Formula  Symmetry  System  Theory  Remark  Result  experimental value
L10 AuCu(101) surface  -  19.9 Å thick film  HLE17  -  mean density of states in a window of roughly ±0.2 eV centred on EF 0.261 states/eV per atom  -
orthorhombic S  P212121, orthorhombic  neutral monovacancy (site 2 of 4), 32 atoms per supercell, pure elements as reference  r2SCAN+D3(BJ)  -  ΔEf 0.17 eV  -
epsilon-MoO3  -  -  r2SCAN+rVV10  -  a-axis lattice constant 3.905 Å; length of lattice vector b 3.677 Å; lattice constant c 7.075 Å  a = 3.954, b = 3.687, c = 7.095 Å (on the paper's own axes)
tetragonal Hf3Si2  P4/mbm, tetragonal  In at the Si position, 1/12 substitution  SevenNet-0 (machine-learned potential)  -  ΔE_sub 2.19 eV  -
monoclinic AgIn4Bi  Pm, monoclinic  -  DFT-PBEsol  -  enthalpy of formation 0.03 eV atom⁻¹  -
Mg2Zn3STe4  R3m  -  DFT-PBEsol  -  hole eff. mass (directional harmonic avg.) 0.260 m_0; GH 20.03 GPa; Hill Young's modulus EH 52.74 GPa; C11 80.77 GPa; C12 34.38 GPa  -
monoclinic Ga4Al3N5P2  Cm, monoclinic  neutral vacant N site (site 5 of 5), 28 atoms per supercell  DFT-r2SCAN  -  mean outward NN displacement Δr around the defect -0.088 Å; greatest distance moved by any host atom 0.378 Å  -
21R-SiC  -  Mn at the Si position (site 1 of 7), x_Mn = 14.3%  DFT-PBEsol  doubtful: the moment doesn't fit the electron count, so bands are partly filled on this k-mesh  calculated HOMO-LUMO gap 0.000 eV  -
VPd3  -  (111) film, about 11 Å thick, with Zn for the outermost Pd  DFT-r2SCAN  -  workfunction 4.49 eV  -
Ca2SnS4  Pbam  (100) surface, 14.1 Å film  DFT-PBEsol  -  electron affinity (EA) 4.94 eV  -
orthorhombic ZrTi2SiO8(100) surface  Cmmm, orthorhombic  9.5 Å thick film  rigid-ion Morse (force field)  -  surface energy σ 1.65 J/m^2  -
monoclinic Ta3Te5Se  Cm, monoclinic  -  MACE-MPA-0 (machine-learned potential)  doubtful: it includes the strain energy of another functional's geometry  ΔE_mix vs. C2/m TaTe2 and C2/m TaSe2 4.123 meV per atom  -
TiNiCuAl  -  slab cut parallel to the (110) plane, t ≈ 8 Å, outermost Al atoms replaced with Co  DFT-r2SCAN  doubtful  mean density of states in a window of roughly ±0.2 eV centred on EF 0.661 states/eV per atom; spin polarization P close to the Fermi level -23.42 %; maximum local spin moment 1.766 Bohr magnetons  -
monoclinic RbZnInAs2(100) surface  C2/m, monoclinic  6.7 Å thick film  DFT-HSE06  -  average nearest-neighbor distance 2.774 Å; height difference between the highest and lowest nuclei in the film 4.566 Å; closest atom–atom distance 2.591 Å  -
UAsS  P4/nmm  (001) surface, 7.9 Å film  DFT-PBEsol  -  average nearest-neighbor distance 2.751 Å; height difference between the highest and lowest nuclei in the film 5.972 Å; closest atom–atom distance 2.687 Å  -
hexagonal PdPtGe(10-10) surface  P63mc, hexagonal  14.2 Å thick film  DFT-PBEsol  -  mean density of states in a window of roughly ±0.2 eV centred on EF 0.410 states/eV per atom  -
rhombohedral TiTa5C3  R3, rhombohedral  -  DFT-r2SCAN  -  mean density of states in a window of roughly ±0.4 eV centred on EF 0.429 states/eV per atom  -
monoclinic Ga4Al3N7  Cm, monoclinic  Zn at the Ga position (site 4 of 4), 1/8 substitution  GAM  doubtful: it includes the strain energy of another functional's geometry  ΔE_sub 2.64 eV  -
rhombohedral CsRb2BiF6  R3, rhombohedral  neutral vacant F site (site 2 of 2), 40 atoms per supercell, pure elements as reference  DFT-r2SCAN  doubtful: it includes the strain energy of another functional's geometry  ΔEf 5.31 eV  -
monoclinic Zr3N2  C2/m, monoclinic  Ti at the Zr position (site 1 of 2), 1/21 substitution  DFT-HSE06  -  ΔE_sub 0.63 eV  -
orthorhombic La3ScO6(010) surface  Amm2, orthorhombic  18.7 Å thick film  DFT-PBEsol  -  surface energy σ 1.46 J/m^2  -
orthorhombic TiIrGe  Pnma, orthorhombic  neutral vacant Ir site, 24 atoms per supercell  DFT-r2SCAN  -  mean density of states in a window of roughly ±0.4 eV centred on EF 0.624 states/eV per atom  -
monoclinic Si4Ge3Sn  C2, monoclinic  Sb at the Sn position, 1/6 substitution  DFT-r2SCAN  doubtful  ΔE_sub 0.42 eV  -
CuSnSb2  I-42d  neutral Cu vacancy, 32-atom cell, from the pure elements  DFT-PBEsol  -  ΔEf 0.52 eV  -